Computed values

Within r2SCAN+rVV10, Bi$_2$Ni$_3$S$_2$ [P1, triclinic] is found to have a volume of 18.6 Å³/atom. Experiment gives Bi2Ni3S2 (C2/m) a volume of 18.28 Å³/atom (diffraction). Within hybrid DFT (HSE06), Ba$_2$O$_6$PaV [Fm$\bar{3}$m, cubic] is found to have a largest atomic moment of 1.54 μB and a lead of parallel spins over the best other order of -4 meV per magnetic atom. CuHfTaTe$_5$ [R3m, rhombohedral] was studied in r2SCAN+rVV10, where its density equals 8.01 g/cm³, its energy above competing phases equals 119 meV/atom, its cohesive energy equals 4.42 eV/atom and its states at Fermi level equals 0.50 per eV per atom. Within DFT (r2SCAN), Cs$_2$MgNbTe$_4$ [I$\bar{4}$2m, tetragonal] is found to have a largest atomic moment of 0.68 μB and a magnetisation of 0.00 T. As$_2$LaMn$_2$NdTe$_2$ [P2$_1$/m, monoclinic] was studied in r2SCAN+rVV10 (remark: 4f moments left out), where its magnetic moment equals 0.00 μB/atom. Within DFT (r2SCAN), AuLaO$_4$Ru [Pmc2$_1$, orthorhombic] is found to have a computed band gap of 0.00 eV. Within PBEsol+DMFT at 600 K, bixbyite-type ferric oxide is found to have a magnetic ions' share of the states at the poorer edge of that gap of 40 %. Bi$_2$CMg$_5$ [P4/mmm, tetragonal] was studied in r2SCAN+rVV10, where its magnetic moment equals 0.00 μB/atom. Ba3Y2Ir2O12 [Pn-3m] was studied in DFT (r2SCAN), where its net moment per magnetic atom with spins free to turn equals 0.00 μB. Within r2SCAN+U, HfO$_5$Ti$_2$ [Cmc2$_1$, orthorhombic] is found to have a density of 5.76 g/cm³ and an energy above competing phases of 37 meV/atom. ordered In$_{0.25}$Ga$_{0.75}$Sb [P$\bar{4}$2$_1$m, tetragonal] was studied in r2SCAN+rVV10, where its magnetic moment equals 0.00 μB/atom. Within a fit to the RPA's screening (on r2SCAN's bands), barium zirconium selenide [Pnma, orthorhombic] is found to have an inverse range of the screening of 1.24 Å⁻¹.